Crystal  Space group  System  Theory  Remark  Result  experiment
Al4P2AsSb  R3m  -  GFN1-xTB (tight binding)  without LO-TO splitting  highest optical phonon frequency at Γ 455 1/cm  -
Cd3Al2SiO8  Cm  -  LDA  -  average nearest-neighbor distance at the 5-coordinate Al site 1.857 Å  -
magnesium molybdate  I41/amd  -  PBEsol  -  D_calc 4.095 g/cc; average nearest-neighbor distance ⟨d_NN⟩ 1.813 Å; a-axis lattice constant 6.731 Å; cell parameter along the c axis 6.598 Å; average nearest-neighbor distance at the 4-coordinate Mo site 1.768 Å  -
1T-niobium ditelluride  P-3m1  +1.5% (0001) biaxial strain  vdW-DF-C09  -  theoretical band-gap energy 0.0 eV  unstrained NbTe2 (C2/m): band gap 0 eV (a metal, no gap)
2H graphite (carbon)  -  +1% (0001) biaxial strain  optB88-vdW  -  lowest zone-center optical phonon frequency (negative if imaginary) 63.12 1/cm  -
rock salt lead selenide  -  -  PBEsol  -  longitudinal sound velocity v_l (polycrystalline) 3.359 km/s; aggregate shear-wave velocity V_S 1.906 km/s; Debye temperature derived from elastic moduli 207.1 K  longitudinal speed of sound 3200 m/s, or 3.2 km/s (300 K, ultrasonic pulse-echo), transverse speed of sound 1760 m/s (NaCl type), Debye temperature 138 K (cubic, single crystal)
GeSb2Se4  -  sheet  HSE06@PBE  doubtful  VBM depth below vacuum 5.1 eV  -
TiWRu2  P4/mmm  -  PBE  -  near-Fermi-level density of states (DOS, window half-width ≈ 0.2 eV) 0.742 states/eV per atom; average Fermi velocity 4.353 10⁵ m/s  -
NiFe  I41/amd  -  SevenNet-0 (machine-learned potential)  -  mean atomic volume 11 Å3/atom  NiFe (P4/mmm): volume 11.49 Å³/atom (diffraction)
MnPS3  C2/m  -1% biaxial strain in the (001) plane  LDA  -  net spin moment 0.0 Bohr magnetons per atom  -
WC-type niobium nitride  P-6m2  -1.5% (0001) biaxial strain  PBEsol  -  a-axis lattice constant 2.890 Å; cell parameter along the c axis 2.872 Å; D_calc 8.546 g/cc; average nearest-neighbor distance ⟨d_NN⟩ 2.201 Å; smallest first-neighbour distance of niobium 2.201 Å; first-shell Nb bond distance (max.) 2.201 Å  unstrained NbN (WC type, P-6m2): a = 2.95 Å (Nb-rich limit of homogeneity range); unstrained NbN (fcc, Fm-3m): density 8.4 g/cm³ (298 K)
Cd2Zn3Se2Te3  R3m  -  PBEsol  doubtful: the gap is so narrow that the bands may be inverted  electron effective mass m* 0.07 m_0  -
Li2PbNSb  P4/mmm  -  PET-OMAD-S (machine-learned potential)  -  elastic tensor component C44 11.51 GPa  -
chalcopyrite zinc silicon phosphide  -  same cell size and shape as ZnGeP2  PBEsol  -  lowest zone-center optical phonon frequency (negative if imaginary) 104.5 1/cm; average electronic part of the relative permittivity 10.96; long-wavelength index of refraction (isotropic average) 3.310  unstrained ZnSiP2 (I-42d): electronic permittivity 9.6 (in the basal plane), refractive index 3.31 (at 600 nm, in the basal plane, 300 K)
YLaCo2Si2  P4mm  -  r2SCAN  -  near-Fermi-level density of states (DOS, window half-width ≈ 0.2 eV) 0.710 states/eV per atom  -
WMoS3Se  -  nanosheet  PBE  -  a-axis lattice constant 3.218 Å; length of lattice vector b 5.571 Å; average nearest-neighbor distance ⟨d_NN⟩ 2.435 Å; vertical distance between the top and bottom atoms 3.294 Å  -
PtNi3  Pmmm  +2.4% uniaxial strain along [010], other dimensions held  PBEsol  -  net spin moment 0.6 Bohr magnetons per atom  unstrained Ni0.75Pt0.25 (alloy): saturation moment per atom 0.44 μB
OsPSb  Pmn21  -  BLYP  doubtful: it includes the strain energy of another functional's geometry  E_form -0.1 eV/atom  -
L11 NiCu  -  under 6 GPa pressure  PBEsol  -  a-axis lattice constant 2.448 Å; cell parameter along the c axis 12.08 Å; D_calc 9.717 g/cc; average nearest-neighbor distance ⟨d_NN⟩ 2.448 Å; smallest first-neighbour distance of copper 2.448 Å; first-shell Cu bond distance (max.) 2.459 Å  -
antimony triiodide  P63  -  PET-OMat-S+D3(BJ) (machine-learned potential)  without LO-TO splitting  highest optical phonon frequency at Γ 156 1/cm  SbI3 (R-3): highest zone-centre phonon 177 cm⁻¹ (powder, Au mode, dispersed in Nujol, infrared absorption)
Hf2GeSiO8  Cmm2  -  optB86b-vdW  -  mean atomic volume 11 Å3/atom  -
MoFeIr2B2  Pmn21  +2% (010) biaxial strain  RPBE  -  theoretical band-gap energy 0.0 eV  -
CdI2-type iron(II) iodide  -  (0001) biaxial strain, ε_∥ = -4.5%, ε_⊥ = 0  rev-vdW-DF2  -  average nearest-neighbor distance ⟨d_NN⟩ 2.750 Å; smallest first-neighbour distance of iron 2.750 Å; first-shell Fe bond distance (max.) 2.750 Å  -
ordered InP0.875As0.125  R3  under uniaxial strain of -1.2% in the [0001] direction  GFN1-xTB (tight binding)  -  mean atomic volume 24 Å3/atom  -